crystal & space group & system & method & remark & result & measured \\
\hline
RuLiCs2C6N6 & Fm-3m, cubic & - & AM05 & doubtful: it includes the strain energy of another functional's geometry & formation energy -0.11 eV/atom & - \\
Cu3IrSc4 & P4/mmm, tetragonal & - & r2SCAN+rVV10 & - & density of states within about 0.2 eV of the Fermi level 0.649 states/eV per atom & - \\
BiCaBaBr & R-3m, rhombohedral & -4.5% uniaxial strain along [1-100] & TPSSh & - & computed band gap 2.24 eV & - \\
ordered SnHgSe0.5Te1.5 & I4/mmm, tetragonal & - & r2SCAN & - & density 7.901 g/cm³; mean distance to the nearest neighbour 3.035 Å; lattice constant a 6.083 Å; lattice constant c 12.50 Å; mean distance from the Hg site to its 6 nearest neighbours 3.070 Å & - \\
AlAuSc & P-62c, hexagonal & +0.8% biaxial strain in the (10-10) plane & PBEsol & doubtful: the k-mesh, or the interpolation on it, may be too coarse & energy relative to the unstrained cell 1.259 meV/atom & - \\
Cs2La2SSe3 & P3m1 & - & optPBE-vdW & - & hole mass (harmonic mean over directions) 0.931 m_e; shear modulus (Hill average) 18.18 GPa; Young's modulus (Hill average) 46.18 GPa; elastic constant C11 58.44 GPa; elastic constant C12 22.87 GPa & - \\
Bi2CaS4 & I422, tetragonal & - & MACE-MPA-0 (machine-learned potential) & - & formation energy -0.60 eV/atom & - \\
hexagonal La2O3 & P-3m1 & -2% biaxial strain in the (11-20) plane & PET-OMat-S (machine-learned potential) & - & volume 16.3 Å³/atom & unstrained La2O3 (Ia-3): volume = 18.62 Å³/atom (diffraction) \\
Cu5PtNi5W & Cm, monoclinic & - & MS-PBEl & - & density of states within about 0.4 eV of the Fermi level 0.615 states/eV per atom & - \\
SiCl2F3I & Cmce, orthorhombic & at 0.5 GPa & r2SCAN+D4+SOC & - & computed band gap 2.51 eV & - \\
Cr3S4 & R-3, rhombohedral & - & SevenNet-0 (machine-learned potential) & - & formation energy -0.69 eV/atom & Cr3S4 (brezinaite, C2/m): formation enthalpy = -599.2 kJ/mol (298.15 K) \\
ordered W0.5Mo0.5O3 & P4/mmm, tetragonal & - & BLYP & doubtful: it includes the strain energy of another functional's geometry & formation energy -2.11 eV/atom & - \\
Mg3Ru2Ti3 & P-62m, hexagonal & - & optPBE-vdW & - & formation energy -0.20 eV/atom & - \\
MnCuSrGe2 & I-4m2, tetragonal & +1% uniaxial strain along [001] & PBEsol & - & mean transverse strain -0.315 % & - \\
CsKZn2P2 & P-3m1 & - & r2SCAN & - & volume 26.1 Å³/atom & - \\
Ga2Te3 & P61, hexagonal & - & HSE06 & - & formation energy -0.41 eV/atom & Ga2Te3 (F-43m): formation enthalpy = -199 kJ/mol (298 K, calorimetry) \\
FeMnNbSc & F-43m, cubic & - & PET-OMat-S (machine-learned potential) & - & shear modulus (Hill average) 60.82 GPa; Young's modulus (Hill average) 161.3 GPa; elastic constant C11 280.6 GPa; elastic constant C12 91.49 GPa; elastic constant C44 44.91 GPa; Poisson's ratio (Hill average) 0.326 & - \\
K2HgSiTe4 & I-42m & +0.75% uniaxial strain along [001] & r2SCAN & - & electron effective mass 0.35 m_e & - \\
LiH4PCO3 & P21/c, monoclinic & +2.4% uniaxial strain along [010], other dimensions held & HSE06+D3(BJ) & - & electron effective mass 0.63 m_e & - \\
C22H14N2 & P21/c, monoclinic & - & LDA & - & computed band gap 2.18 eV & - \\
Sn4Si9C & Cm, monoclinic & +1.6% uniaxial strain along [001] & HISS+SOC & - & volume 21.5 Å³/atom & - \\
CsTlRuBr6 & P42/mmc & - & HSE06 & - & largest spin moment on one atom 1.665 μB & - \\
GaAgP2Se6 & P-31c, trigonal & +1% biaxial strain in the (0001) plane, other dimensions held & rev-vdW-DF2 & - & electron effective mass 0.16 m_e & - \\
RuCu2O5 & I4mm & - & LDA & - & density of states within about 0.2 eV of the Fermi level 0.310 states/eV per atom & - \\
Ni6Nb7 mu phase & - & - & r2SCAN-L & - & density of states within about 0.4 eV of the Fermi level 1.041 states/eV per atom & - \\
MgAuSb & F-43m & - & PET-OMAD-S (machine-learned potential) & without LO-TO splitting & highest zone-center phonon 197 cm-1 & - \\
C2H6Cl5TaTe & Cmc21 & at 4 GPa & HSE06+D3(BJ) & doubtful & electron effective mass 1.75 m_e & - \\
Ca2MoO4 & I4/mmm & on the lattice of Sr2MoO4 & PBEsol+DMFT & - & largest lasting moment of a d shell in the paramagnet 0.794 μB; largest instantaneous moment of a d shell 1.833 μB; mass enhancement of the quasiparticles 1.944 & - \\
LiS & P63/mmc, hexagonal & - & MACE-MPA-0 (machine-learned potential) & - & bulk modulus 34 GPa & - \\
gamma-MgH2 & Pbcn, orthorhombic & - & TM & - & electron effective mass 0.54 m_e & - \\
BaBiCuTe3 & Cmcm & - & PBEsol & - & volume 30.6 Å³/atom & - \\
zincblende Si0.5Ge0.5 & F-43m, cubic & +1% uniaxial strain along [001] & Tersoff (force field) & - & volume 21.4 Å³/atom & - \\